Calculated properties

Al6P2As3Sb(0 1 0) surface in Cm, monoclinic (d_slab = 6.1 Å) was studied in GGA-PBEsol, where its VBM depth below vacuum equals 5.3 eV.
Within r2SCAN meta-GGA, ordered NiGe0.625Si0.375 in Pm, monoclinic is found to have a ΔHf of -0.3 eV per atom.
Within PET-OMat-S (machine-learned potential), the (010) surface of MoAg in P21/m (8.2 Å film) is found to have a γ_surf of 1.7 J m-2.
Within DFT-LDA, the (111) surface of Cs2SeBr6 in Fm-3m (18.5 Å film) (remark: doubtful: it includes the strain energy of another functional's geometry) is found to have a γ_surf of 0.1 J m-2.
A 2D form of Ta2SnSe6 in C2/m, monoclinic (1 ML) was studied in DFT-LDA, where its density of electronic states g(E) within roughly 0.2 eV on either side of the Fermi level equals 0.325 states/eV per atom.
Within GGA-PBEsol, Ca2Cu3O5 in Immm, orthorhombic is found to have a volume of 11 Å^3/atom.
The point defect V_Ga[0] in In3GaTe2Se2 in P3m1, trigonal (32-atom host supercell) was studied in PBE+D3(BJ) (remark: doubtful: the moment doesn't fit the electron count, so bands are partly filled on this k-mesh), where its M_tot per cell equals 0.531 μ_B and its largest on-site spin moment equals 0.039 μ_B.
Within GGA-PBE, a neutral P vacancy (next to 6 Nb) in TaNb2P3 in P-6m2 (24-atom cell) is found to have a mean radial shift ⟨Δr⟩ of the defect's first neighbours (negative if inward) of 0.013 Å and a maximum change in position of a host atom of 0.045 Å.
Within DFT-LDA, TiVC2 in P4/mmm, tetragonal is found to have a density of electronic states g(E) within roughly 0.2 eV on either side of the Fermi level of 0.409 states/eV per atom and an average Fermi velocity of 4.471 10⁵ m/s.
Ta2NbP3(0 1 0) surface in Amm2, orthorhombic (d_slab = 8.2 Å) was studied in r2SCAN meta-GGA (remark: doubtful: it includes the strain energy of another functional's geometry), where its γ_surf equals 2.6 J m-2.
A 2D form of BiSbSe2Te in R3m, rhombohedral (1 ML) was studied in r²SCAN+D3(BJ), where its calculated band gap equals 1.1 eV. Measurements on bulk BiSbSe2Te (alloy, R-3m) find a band gap of 0.16 eV (300 K, onset of infrared transmittance).
Within mBJ, InGaAl4N6 in Cm, monoclinic is found to have a calculated band gap of 3.1 eV.
Within MEAM (force field), hcp Rh(11-20) surface in P63/mmc, hexagonal (d_slab = 9.5 Å) is found to have a γ_surf of 2.9 J m-2.
Within GGA-PBE, monoclinic HfO2(0 0 1) surface in P21/c, monoclinic (d_slab = 7.8 Å) is found to have a γ_surf of 1.4 J m-2.
TiMoN2 in P-3m1, trigonal was studied in GGA-PBE, where its volume equals 10 Å^3/atom.
The point defect P_N (site 2 of 2) in Nb4CN2 in I-4m2, tetragonal (1 out of 10) was studied in r2SCAN meta-GGA, where its substitution energy E_sub equals 2.9 eV.